{"formula": "CsBi4Te6", "sg": "C2/m", "xc": "HSE06+D3", "energy of formation [eV/atom]": -0.4}
{"formula": "Fe2TiO4", "sg": "Imma", "xc": "revPBE", "lattice constant a [Å]": 5.919, "lattice constant b [Å]": 6.055, "lattice constant c [Å]": 8.664}
{"formula": "Ba4Cu3Ge20", "sg": "Pm-3n, no. 223", "xc": "DFT-r2SCAN", "lattice constant a [Å]": 10.687, "expt.": "a = 10.676 Å (diffraction)"}
{"formula": "cubic zirconium carbide", "xc": "optB86b-vdW", "lattice constant a [Å]": 4.694, "expt.": "a = 4.694 Å"}